Computed values

Q: What does DFT-r2SCAN give for Nb12SnGe2Te (space group Fm-3)?
A: The formation enthalpy is -0.29 eV per atom.

Task: estimate the DFT-r2SCAN result for AgAlSiTe4 (space group Pc).
Answer: formation enthalpy -0.28 eV per atom

Q: What does DFT-PBEsol give for VCoB (space group Pnma)?
A: The formation enthalpy is -0.61 eV per atom.

Q: What does DFT-PBEsol give for LiMgSn (space group P-62m)?
A: The formation enthalpy is -0.31 eV per atom.

Task: estimate the DFT-r2SCAN result for AgI (space group R3m).
Answer: formation enthalpy -0.27 eV per atom
Experimentally, AgI (phase not stated) has a formation enthalpy of -62.3 kJ/mol (298 K).

Task: estimate the rev-vdW-DF2 result for SnBrCl (space group Pnma).
Answer: formation enthalpy -1.01 eV per atom

Q: What does r²SCAN+rVV10 give for Y2CI2 (space group R-3m)?
A: The formation enthalpy is -1.21 eV per atom.

Q: What does r²SCAN+rVV10 give for BiInSe2 (space group R-3m)?
A: The formation enthalpy is -0.43 eV per atom.

Q: What does DFT-r2SCAN give for BaP2TeO8 (space group C2)?
A: The formation enthalpy is -2.30 eV per atom.

Q: What does r²SCAN+U+rVV10 give for AuCrO2 (space group P63/mmc)?
A: The formation enthalpy is -1.57 eV per atom.

Task: estimate the DFT-r2SCAN result for RaSr4 (space group I4/m).
Answer: formation enthalpy 0.03 eV per atom

Task: estimate the DFT-r2SCAN result for Cu3AsSe4 (space group I-42m).
Answer: formation enthalpy -0.19 eV per atom
In experiments on Cu3AsSe4 (I-42m), the formation enthalpy is -146.3 kJ/mol (powder, 298 K, EMF).

Q: What does DFT-r2SCAN give for KTe2O6 (space group C2/m)?
A: The formation enthalpy is -1.26 eV per atom.

Task: estimate the DFT-r2SCAN result for LaIr2GeSi (space group I4mm).
Answer: formation enthalpy -1.00 eV per atom

Q: What does DFT-PBEsol give for LuCo3B2 (space group P6/mmm)?
A: The formation enthalpy is -0.59 eV per atom.

Q: What does r²SCAN+rVV10 give for Gd2SnO2I4 (space group I4/mmm)?
A: The formation enthalpy is -2.12 eV per atom.

Task: estimate the r²SCAN+rVV10 result for Rb7NaZn2O6 (space group P-1).
Answer: formation enthalpy -1.40 eV per atom

Q: What does DFT-r2SCAN give for Y3Au2 (space group P4/mbm)?
A: The formation enthalpy is -0.76 eV per atom.

Q: What does r²SCAN+rVV10 give for ordered Sn0.5Si0.5 (space group F-43m)?
A: The formation enthalpy is 0.15 eV per atom.

Q: What does DFT-PBEsol give for KPd2Si2 (space group I4/mmm)?
A: The formation enthalpy is -0.40 eV per atom.

Q: What does r²SCAN+rVV10 give for Ga2O3 (space group R3m)?
A: The formation enthalpy is -2.06 eV per atom.
As measured, Ga2O3 (C2/m) has a formation enthalpy of -1080 kJ/mol (298 K).

Task: estimate the r²SCAN+U result for CoMnO3 (space group R-3).
Answer: formation enthalpy -1.68 eV per atom

Q: What does DFT-r2SCAN give for K3Nb3MoO12 (space group R3m)?
A: The formation enthalpy is -2.61 eV per atom.

Task: estimate the DFT-PBEsol result for CaPtSi (space group I41md).
Answer: formation enthalpy -0.96 eV per atom

Task: estimate the r²SCAN+rVV10 result for BaAu4Sb2 (space group R-3m).
Answer: formation enthalpy -0.38 eV per atom

Task: estimate the DFT-r2SCAN result for Li2Pd (space group I4/mmm).
Answer: formation enthalpy -0.32 eV per atom

Q: What does DFT-r2SCAN give for LiGe (space group P4/mmm)?
A: The formation enthalpy is -0.26 eV per atom.

Task: estimate the DFT-PBEsol result for La2CoGaO6 (space group R-3).
Answer: formation enthalpy -2.54 eV per atom

Task: estimate the r²SCAN+rVV10 result for Ba2BiI (space group R-3m).
Answer: formation enthalpy -1.58 eV per atom

Task: estimate the DFT-r2SCAN result for Hf3N2S (space group P-6m2).
Answer: formation enthalpy -1.69 eV per atom

Task: estimate the r²SCAN+rVV10 result for LiGaTeCl2 (space group Pmn21).
Answer: formation enthalpy -1.32 eV per atom

Q: What does r²SCAN+D4 give for LaO(IO3) (space group Pca21)?
A: The formation enthalpy is -1.92 eV per atom.